Simulation summary

| crystal | space group | case | theory | remark | result | measured |
|---|---|---|---|---|---|---|
| HgCu4S5 | I-4, no. 82 | - | revTPSS | - | density of states within about 0.2 eV of the Fermi energy 0.730 states/eV per atom | - |
| MnRhAgSn | F-43m | - | PBEsol | - | density of states within about 0.2 eV of the Fermi energy 0.547 states/eV per atom; average Fermi velocity 5.407 10⁵ m/s; spin polarization near the Fermi level -17.69 %; isotropic shear modulus μ (Hill approximation) 23.96 GPa; aggregate Young's modulus Y (VRH) 68.16 GPa; elastic stiffness c11 148.2 GPa | - |
| YGa | Cmcm | -1% uniaxial strain along [100] | PBEsol | - | volume per atom 23.1 A^3/atom | unstrained YGa (Cmcm): volume = 23.79 Å³/atom (diffraction) |
| Zr2PdSi2 | Immm, no. 71 | pressure: 4.5 GPa | optB88-vdW | - | density of states within about 0.2 eV of the Fermi energy 0.659 states/eV per atom | - |
| SrCaCu4O4 | I-4m2, no. 119 | applied [100]–[001] shear of +6.75% | r²SCAN | - | calculated min. direct gap 1.832 eV | - |
| NbV4Rh | F-43m, no. 216 | - | r²SCAN | - | volume per atom 14.2 A^3/atom | - |
| ScRhAuSn | I-4m2, no. 119 | - | PET-OMat-S (machine-learned potential) | - | volume per atom 18.3 A^3/atom | - |
| Cd2Zn3STe4 | R3m, no. 160 | - | MS2 | - | calculated energy gap 0.42 eV | - |
| In2Zn5 | R-3m, no. 166 | using the In2Si5 cell parameters | PBEsol | - | mean nearest-neighbour (NN) spacing 2.662 Å; average distance from the Zn site to its first coordination shell 2.762 Å | - |
| MoW6Al | R-3m | - | EAM (force field) | - | bulk elastic modulus 253 GPa | - |
| barium manganese arsenide (BaMn2As2) | I4/mmm, no. 139 | (100) in-plane biaxial strain of -1% | MACE-MPA-0 (machine-learned potential) | - | volume per atom 20.2 A^3/atom | - |
| TlInMnSnI6 | R3 | - | LDA | - | hole effective mass (harmonic mean over directions) 0.424 m_e; largest local spin magnetic moment μ_spin 4.381 Bohr magnetons | - |
| Sr3Sb2O8 | R-3m, no. 166 | (0001) in-plane biaxial strain of -1% | PET-OMAD-S (machine-learned potential) | - | energy difference ΔE with respect to the unstrained lattice 1.080 meV atom⁻¹; average in-plane stress (σxx + σyy)/2 (tensile > 0) -1.127 GPa | - |
| ScInTe3 | Cmc21 | -4.5% uniaxial strain along [100] | HSE06+D3 | doubtful: two programs disagree under rev-vdW-DF2 | maximum first-shell Te–neighbour separation r_max 2.982 Å | - |
| MnPt4Fe5 | P4/m | - | optB88-vdW | - | density of states within about 0.2 eV of the Fermi energy 0.783 states/eV per atom; spin polarization near the Fermi level -36.37 %; largest local spin magnetic moment μ_spin 3.242 Bohr magnetons | - |
| Sr2CuPAs | Cmc21, no. 36 | - | PBEsol | - | calculated density 4.485 g cm⁻³; mean nearest-neighbour (NN) spacing 2.589 Å; length of lattice vector a 4.078 Å; b-axis lattice constant 16.58 Å; lattice parameter c 7.552 Å; Cu-site bond length averaged over the 4 nearest neighbours 2.527 Å | - |
| 51R-carborundum | - | +2.4% uniaxial strain parallel to [0001] | r²SCAN | - | volume per atom 10.5 A^3/atom | unstrained SiC (51-layer polytype, R3m): volume = 10.34 Å³/atom (diffraction) |
| YCrCo6 | P4/mmm, no. 123 | - | PBEsol | doubtful | isotropic shear modulus μ (Hill approximation) 77.68 GPa; aggregate Young's modulus Y (VRH) 203.2 GPa; elastic stiffness c11 251.1 GPa; elastic stiffness c12 138.0 GPa; elastic stiffness c13 138.4 GPa; elastic stiffness c33 251.8 GPa | - |
| La2NiAl4Ge2 | I4/mmm, no. 139 | (100) in-plane biaxial strain of +2.4% | BLYP | - | density of states within about 0.2 eV of the Fermi energy 0.571 states/eV per atom | - |
| PuO | R-3m | +0.8% uniaxial strain along [1-100] | HSE06 | doubtful: the cells may be in different spin or electronic states, so their differences needn't come from the stated change | net magnetization 0.01 μ_B/atom | - |
| C4H11NO2Te | Pmn21 | - | HSE06+BSE | - | binding energy of the lowest Q = 0 exciton 1.334 eV; spectral position of the lowest-energy bright exciton 3.121 eV; 589 nm refractive index with excitonic contributions included 1.862 | - |
| Ag2ZnSnS4 | P-42c | - | PBEsol | - | ΔHf -0.39 eV per atom | - |
| uranium disilicide (USi2) | P6/mmm, no. 191 | - | r²SCAN | doubtful: a missing or small moment may come from starting with too little spin, or none | ΔHf -0.14 eV per atom | USi2 (phase not stated): formation enthalpy = -31 kcal/mol (298 K) |
| YSc2InP | P4/mmm, no. 123 | - | r²SCAN | - | volume per atom 25.2 A^3/atom | - |
| WCoRu3 | Cm, no. 8 | +1% uniaxial strain parallel to [001] | vdW-DF | - | density of states within about 0.2 eV of the Fermi energy 1.012 states/eV per atom | - |
| Nb5Pb | Cmmm, no. 65 | (010) in-plane biaxial strain of -0.5% | r²SCAN | - | density of states within about 0.2 eV of the Fermi energy 0.778 states/eV per atom; energy difference ΔE with respect to the unstrained lattice 0.726 meV atom⁻¹; average in-plane stress (σxx + σyy)/2 (tensile > 0) -1.271 GPa | - |
| K2AgAsSeS3 | Cm, no. 8 | - | r²SCAN | - | volume per atom 27.3 A^3/atom | - |
| MoAlF6 | Fm-3m, no. 225 | - | r²SCAN | doubtful | hole effective mass (harmonic mean over directions) 4.423 m_e | - |
| Sr4Au3Sb | I4/mmm, no. 139 | (001) in-plane biaxial strain of +1% | r²SCAN+SOC | - | density of states within about 0.2 eV of the Fermi energy 0.469 states/eV per atom; energy difference ΔE with respect to the unstrained lattice 1.407 meV atom⁻¹; average in-plane stress (σxx + σyy)/2 (tensile > 0) 0.799 GPa | - |
| Ni2Cu2Al3 | I4mm, no. 107 | (001) in-plane biaxial strain of +2.4% | PBEsol | - | density of states within about 0.2 eV of the Fermi energy 0.339 states/eV per atom; energy difference ΔE with respect to the unstrained lattice 5.688 meV atom⁻¹; average in-plane stress (σxx + σyy)/2 (tensile > 0) 3.519 GPa | - |
| In4Ge3 | R-3m, no. 166 | - | PBEsol | - | density of states within about 0.2 eV of the Fermi energy 0.478 states/eV per atom | - |
| HoAl2 | Fd-3m, no. 227 | +2.4% uniaxial strain parallel to [001] | PBEsol | not the ground state; doubtful: the cells may differ in a second way, such as a distortion that only some of them made, so their differences needn't come from the stated change | net magnetization 1.23 μ_B/atom | unstrained HoAl2 (Fd-3m): saturation moment per atom = 2.973 μB (single crystal, 4 K, SQUID magnetometry) |